Crystal	Space group	System	observed	Functional	Remark	Result
low quartz (SiO2)	-	+1.2% uniaxial strain along [0001]	unstrained SiO2 (P42/mnm): optical gap = 8.75 eV (single crystal, 290 K, optical absorption threshold)	HSE06@PBE	-	theoretical direct band gap 7.939 eV
FeSi-type RuSi	P213, cubic	+3% uniaxial strain along [111], other dimensions held	-	DFT (PBE)	-	strain energy 13.49 meV atom⁻¹; uniaxial stress (tension positive) 10.54 GPa
ScZnAlO4	R3m, rhombohedral	-1% biaxial strain in the (0001) plane	-	rigid-ion Morse (force field)	-	strain energy 2.040 meV atom⁻¹; mean biaxial stress (tension positive) -3.147 GPa
Hf2Zr2TiN5	R-3m	+1% biaxial strain in the (0001) plane	-	DFT (PBEsol)	-	electronic density of states near the Fermi level (within about 0.2 eV) 0.374 states/eV per atom; strain energy 3.272 meV atom⁻¹; mean biaxial stress (tension positive) 4.665 GPa
Pr2ZnTiO6	Fm-3m, cubic	-	-	PET-OMat-S (machine-learned potential)	without LO-TO splitting	ω_max(Γ) 805 cm⁻¹
CsSrBr3	Pm-3m, cubic	on the lattice of CsCaBr3	-	DFT (PBEsol)	-	mean electronic dielectric constant ε∞ 3.151; mean long-wavelength refractive index 1.775; optical birefringence (extraordinary minus ordinary) 0.000
Mg3Cu3As4	P-43m	+3% biaxial strain in the (001) plane, other dimensions held	-	DFT (PBE)	-	average nearest-neighbor distance 2.575 Å; shortest center-to-vertex distance in the Mg coordination polyhedron 2.737 Å; largest Mg–ligand distance in the first coordination shell 3.034 Å
omega-Ti	-	+3% biaxial strain in the (10-10) plane	-	MEAM (force field)	without LO-TO splitting	ω_max(Γ) 207 cm⁻¹
Ga2SiO5	Pnma	-	-	MACE-MPA-0 (machine-learned potential)	-	bulk elastic modulus 125 GPa
LiGaC	F-43m, cubic	-	-	BLYP	-	V/N 10.8 Å³/atom
Ti3Co3Ge2Si	P-62m	-3% biaxial strain in the (0001) plane	-	MACE-MPA-0 (machine-learned potential)	-	V/N 13.2 Å³/atom
CuPt-ordered InAlP2	-	-1.2% biaxial strain in the (0001) plane	-	GFN1-xTB (tight binding)	-	V/N 23.4 Å³/atom
Co2TiAl4	Cm, monoclinic	-2.25% uniaxial strain along [001], other dimensions held	-	DFT-LDA	-	electronic density of states near the Fermi level (within about 0.2 eV) 0.608 states/eV per atom; strain energy 5.123 meV atom⁻¹; uniaxial stress (tension positive) -5.999 GPa
Co2PtNi2	R3m, rhombohedral	-	-	EAM (force field)	-	C44 56.20 GPa
NaSnN	P63mc	-	-	PBE+D2	-	theoretical direct band gap 1.332 eV
MgPt4Sn	F-43m	-	-	DFT (PBEsol)	doubtful: it includes the strain energy of another functional's geometry	heat of formation -0.35 eV atom⁻¹